Within r²SCAN, AgCu2PS4 (space group I-42m) is found to have an a-axis lattice constant of 5.499 angstrom, a c of 9.724 angstrom, a calculated density of 4.452 g/cm^3 and an average distance from each atom to its closest neighbor of 2.188 angstrom. NiCuIr (space group Imma) (at p = 4.5 GPa) was studied in PBEsol, where its a-axis lattice constant equals 4.564 angstrom, its length of lattice vector b equals 4.663 angstrom, its c equals 6.546 angstrom, its calculated density equals 14.99 g/cm^3, its average distance from each atom to its closest neighbor equals 2.423 angstrom and its ⟨dNN⟩ (Ir site, 16-fold coordination) equals 2.739 angstrom. Nb4ZrC4 (space group I4/m) was studied in r²SCAN, where its a-axis lattice constant equals 7.191 angstrom, its c equals 4.466 angstrom, its calculated density equals 7.347 g/cm^3 and its average distance from each atom to its closest neighbor equals 2.130 angstrom. Within r2SCAN+D3(BJ), TiSe5 (space group Cmcm) (at 1.5 GPa) is found to have an a-axis lattice constant of 3.539 angstrom, a length of lattice vector b of 13.04 angstrom, a c of 12.01 angstrom, a calculated density of 5.309 g/cm^3, an average distance from each atom to its closest neighbor of 2.485 angstrom and a distance from selenium to the closest atom in its first coordination shell of 2.332 angstrom. Within r2SCAN+D3(BJ), Pt2S2SeTe (space group P21/m) (remark: doubtful) is found to have an a-axis lattice constant of 5.350 angstrom. Within r²SCAN, InGeO3 (space group P-31m) is found to have an a-axis lattice constant of 5.327 angstrom, a c of 5.962 angstrom, a calculated density of 5.336 g/cm^3 and an average distance from each atom to its closest neighbor of 1.866 angstrom. Within r²SCAN, AgCuO2 (space group P21/c) (remark: doubtful: two programs disagree under PBEsol) is found to have an a-axis lattice constant of 5.827 angstrom. Within r²SCAN, ZrSiC2 (space group P3m1) (under biaxial strain of -0.75% in the (0001) plane) is found to have an a-axis lattice constant of 3.330 angstrom, a c of 27.59 angstrom, a calculated density of 4.491 g/cm^3, an average distance from each atom to its closest neighbor of 1.962 angstrom, a distance from silicon to the closest atom in its first coordination shell of 1.847 angstrom and a distance from Si to its farthest first-shell neighbor of 2.004 angstrom. Within r²SCAN, GaB2As2Sb (space group Imm2) (+1% biaxial strain in the (100) plane) is found to have an a-axis lattice constant of 3.609 angstrom, a length of lattice vector b of 11.31 angstrom, a c of 5.313 angstrom, a calculated density of 5.555 g/cm^3, an average distance from each atom to its closest neighbor of 2.194 angstrom and a distance from boron to the closest atom in its first coordination shell of 2.100 angstrom. Within HSE06+D3, W2Mo2S2Te5Se (space group Cm) (+1.5% biaxial strain in the (001) plane) is found to have an a-axis lattice constant of 11.80 angstrom, a length of lattice vector b of 6.834 angstrom, a c of 8.126 angstrom, a calculated density of 7.897 g/cm^3, an average distance from each atom to its closest neighbor of 2.540 angstrom and a distance from tungsten to the closest atom in its first coordination shell of 2.411 angstrom. Within r²SCAN, YRuIr (space group Imma) (under biaxial strain of -1.2% in the (001) plane) is found to have an a-axis lattice constant of 5.100 angstrom, a length of lattice vector b of 5.345 angstrom, a c of 7.768 angstrom, a calculated density of 11.99 g/cm^3, an average distance from each atom to its closest neighbor of 2.752 angstrom and a distance from ruthenium to the closest atom in its first coordination shell of 2.550 angstrom. Within HSE06, SrAg2SnS3Se (space group P1) (under uniaxial strain of +0.75% in the [010] direction) is found to have an a-axis lattice constant of 6.362 angstrom, a length of lattice vector b of 6.463 angstrom, a c of 6.396 angstrom, a calculated density of 4.913 g/cm^3, an average distance from each atom to its closest neighbor of 2.524 angstrom and a distance from strontium to the closest atom in its first coordination shell of 3.149 angstrom. Within PBEsol, Ga4S4SeTe (space group C2/m) is found to have an a-axis lattice constant of 10.19 angstrom, a length of lattice vector b of 4.230 angstrom, a c of 10.21 angstrom, a calculated density of 5.318 g/cm^3, an average distance from each atom to its closest neighbor of 2.553 angstrom and a ∠(a, c) of the conventional cell of 119.4 deg. Within PBEsol, RbLiTiF6 (space group P312) is found to have an a-axis lattice constant of 5.245 angstrom, a c of 5.980 angstrom, a calculated density of 2.963 g/cm^3 and an average distance from each atom to its closest neighbor of 1.996 angstrom. Within r²SCAN, MoPt2 (space group Immm) (at 8 GPa) is found to have an a-axis lattice constant of 2.732 angstrom, a length of lattice vector b of 3.926 angstrom, a c of 8.234 angstrom, a calculated density of 18.27 g/cm^3, an average distance from each atom to its closest neighbor of 2.707 angstrom and a distance from molybdenum to the closest atom in its first coordination shell of 2.732 angstrom. In the lab, MoPt2 (Immm) shows a = 2.748, b = 3.915, c = 8.238 Å (diffraction, on the paper's own axes). AsSe2 (space group C2/m) was studied in r2SCAN+D3(BJ), where its a-axis lattice constant equals 14.96 angstrom, its length of lattice vector b equals 3.849 angstrom, its c equals 5.699 angstrom, its calculated density equals 5.066 g/cm^3, its average distance from each atom to its closest neighbor equals 2.374 angstrom and its ∠(a, c) of the conventional cell equals 111.5 deg. Within r²SCAN, Ta3Cu5 (space group P4/mmm) is found to have an a-axis lattice constant of 2.767 angstrom, a c of 14.63 angstrom, a calculated density of 12.75 g/cm^3, an average distance from each atom to its closest neighbor of 2.618 angstrom, a distance from tantalum to the closest atom in its first coordination shell of 2.742 angstrom and a distance from Ta to its farthest first-shell neighbor of 2.767 angstrom. CuAg3Si2Se6 (space group P1) (at p = 4 GPa) was studied in PBEsol, where its a-axis lattice constant equals 6.678 angstrom, its length of lattice vector b equals 7.019 angstrom, its c equals 6.854 angstrom, its calculated density equals 6.079 g/cm^3, its average distance from each atom to its closest neighbor equals 2.336 angstrom and its distance from silicon to the closest atom in its first coordination shell equals 2.219 angstrom. Within PBEsol, Na3PuO4 (space group Fmmm) (under biaxial strain of +3.6% in the (001) plane) is found to have an a-axis lattice constant of 6.835 angstrom, a length of lattice vector b of 9.945 angstrom, a c of 12.93 angstrom, a calculated density of 5.700 g/cm^3, an average distance from each atom to its closest neighbor of 2.211 angstrom and a distance from sodium to the closest atom in its first coordination shell of 2.381 angstrom. In experiments on Na3PuO4 (Fmmm), a = 13.302, b = 9.634, c = 6.651 Å (295 K, powder X-ray diffraction, on the paper's own axes). Ti6AgAu (space group Pm-3) was studied in r²SCAN, where its a-axis lattice constant equals 5.104 angstrom, its calculated density equals 7.394 g/cm^3 and its average distance from each atom to its closest neighbor equals 2.615 angstrom. CdZnGeSe4 (space group I-4) (under biaxial strain of -1.5% in the (001) plane) was studied in HSE06, where its a-axis lattice constant equals 5.462 angstrom, its c equals 12.02 angstrom, its calculated density equals 5.245 g/cm^3, its average distance from each atom to its closest neighbor equals 2.425 angstrom, its distance from germanium to the closest atom in its first coordination shell equals 2.369 angstrom and its distance from Ge to its farthest first-shell neighbor equals 2.369 angstrom. Within PBEsol, Rh2Co (space group C2/m) (under uniaxial strain of +0.75% in the [010] direction) is found to have an a-axis lattice constant of 9.557 angstrom, a length of lattice vector b of 2.671 angstrom, a c of 6.176 angstrom, a calculated density of 11.52 g/cm^3, an average distance from each atom to its closest neighbor of 2.553 angstrom and a distance from rhodium to the closest atom in its first coordination shell of 2.543 angstrom. C2I4O2Pt2 (space group C2/c) (at p = 1 GPa) was studied in r2SCAN+D3(BJ), where its a-axis lattice constant equals 10.37 angstrom, its length of lattice vector b equals 8.673 angstrom, its c equals 12.67 angstrom, its calculated density equals 5.969 g/cm^3, its average distance from each atom to its closest neighbor equals 1.877 angstrom and its distance from iodine to the closest atom in its first coordination shell equals 2.623 angstrom. TiPt2S3Se3 (space group P3m1) was studied in HSE06+D3, where its a-axis lattice constant equals 3.567 angstrom, its c equals 16.92 angstrom, its calculated density equals 6.867 g/cm^3, its average distance from each atom to its closest neighbor equals 2.434 angstrom, its distance from platinum to the closest atom in its first coordination shell equals 2.390 angstrom and its distance from Pt to its farthest first-shell neighbor equals 2.459 angstrom. Within PBEsol, Fe2Ni3Cu (space group P4/mmm) (under biaxial strain of -1.5% in the (110) plane) is found to have an a-axis lattice constant of 2.487 angstrom, a c of 10.35 angstrom, a calculated density of 9.126 g/cm^3, an average distance from each atom to its closest neighbor of 2.431 angstrom, a distance from nickel to the closest atom in its first coordination shell of 2.421 angstrom and a distance from Ni to its farthest first-shell neighbor of 2.499 angstrom. Within r²SCAN, tetragonal perovskite SrRuO3 (space group I4/mcm) (at p = 4.5 GPa) is found to have an a-axis lattice constant of 5.477 angstrom, a c of 7.942 angstrom, a calculated density of 6.598 g/cm^3, an average distance from each atom to its closest neighbor of 2.086 angstrom, a distance from strontium to the closest atom in its first coordination shell of 2.539 angstrom and a distance from Sr to its farthest first-shell neighbor of 3.031 angstrom. In the lab, SrRuO3 (orthorhombic perovskite, Pnma) at ambient pressure shows a density of 6518 kg/m³. C5H12Cl2N2Pd (space group P212121) was studied in r2SCAN+rVV10, where its a-axis lattice constant equals 7.123 angstrom, its length of lattice vector b equals 10.20 angstrom, its c equals 11.65 angstrom, its calculated density equals 2.176 g/cm^3, its average distance from each atom to its closest neighbor equals 1.234 angstrom and its distance from Cl to its farthest first-shell neighbor equals 2.814 angstrom. When C5H12Cl2N2Pd (P212121) is measured, a = 7.213, b = 10.595, c = 11.664 Å (150 K, diffraction, on the paper's own axes). Within r²SCAN, SrIn2SnO6 (space group R-3) is found to have an a-axis lattice constant of 5.544 angstrom, a c of 17.65 angstrom, a calculated density of 5.642 g/cm^3 and an average distance from each atom to its closest neighbor of 2.149 angstrom. Within r²SCAN, Hf4Co2NiPt (space group Pm) (at p = 10 GPa) is found to have an a-axis lattice constant of 5.114 angstrom, a length of lattice vector b of 4.069 angstrom, a c of 6.316 angstrom, a calculated density of 14.48 g/cm^3, an average distance from each atom to its closest neighbor of 2.594 angstrom and a distance from nickel to the closest atom in its first coordination shell of 2.622 angstrom. HfPtNi4 (space group F-43m) was studied in r²SCAN, where its a-axis lattice constant equals 6.694 angstrom, its calculated density equals 13.47 g/cm^3, its average distance from each atom to its closest neighbor equals 2.493 angstrom, its distance from hafnium to the closest atom in its first coordination shell equals 2.777 angstrom and its distance from Hf to its farthest first-shell neighbor equals 2.899 angstrom. In3GaBSb5 (space group R3m) (-2% uniaxial strain along [0001]) was studied in r²SCAN, where its a-axis lattice constant equals 4.428 angstrom, its c equals 53.44 angstrom, its calculated density equals 5.675 g/cm^3, its average distance from each atom to its closest neighbor equals 2.621 angstrom, its distance from indium to the closest atom in its first coordination shell equals 2.759 angstrom and its distance from In to its farthest first-shell neighbor equals 2.796 angstrom. hexagonal MoP (under biaxial strain of -1% in the (11-20) plane) was studied in r²SCAN, where its a-axis lattice constant equals 3.217 angstrom, its c equals 3.149 angstrom, its calculated density equals 7.399 g/cm^3, its average distance from each atom to its closest neighbor equals 2.436 angstrom, its distance from phosphorus to the closest atom in its first coordination shell equals 2.436 angstrom and its distance from P to its farthest first-shell neighbor equals 2.444 angstrom. In the lab, unstrained MoP (P-6m2) shows a = 3.22, c = 3.19 Å and a density of 7.2 g/cm³ (X-ray).